DFT results

Formula; Symmetry; System; Functional; Calculated minimum vertical band gap [eV]; measured
ordered AlP0.5As0.5; P-4m2, tetragonal; biaxially strained by +1.5% in the (001) plane; PBE; 1.338; -
trigonal Mg3As2; -; -; HSE06@PBE; 1.660; Mg3As2 (cubic, Ia-3): band gap 2.6 eV
rock-salt LiCl; Fm-3m, cubic; at a pressure of 5 GPa; GW (G0W0@PBE); 9.755; LiCl (Fm-3m) at ambient pressure: band gap 9.4 eV
ordered In0.5Ga0.5P; P3m1, trigonal; +3.6% [0001] uniaxial strain, lateral dimensions fixed; GW (G0W0@PBE); 1.087; unstrained In0.5Ga0.5P (alloy, F-43m): band gap 1.9 eV (298 K, direct, random alloy (disordered Ga/In))
half-Heusler LiZnAs; F-43m; -; GW (G0W0@PBE); 1.427; band gap 1.51 eV (300 K, optical absorption edge)
arsenopyrite-type OsAsS; -; -; HSE06; 2.214; -
CaF2; Fm-3m, cubic; biaxially strained by -1.5% in the (001) plane; GW (G0W0@PBE); 10.96; unstrained CaF2 (fluorite, Fm-3m): smallest direct gap 11.7 eV (single crystal, Γ15-Γ1 interband transition, above exciton peak, reflection spectra)
AlGaInN3; P3m1, trigonal; -; LAK; 1.423; -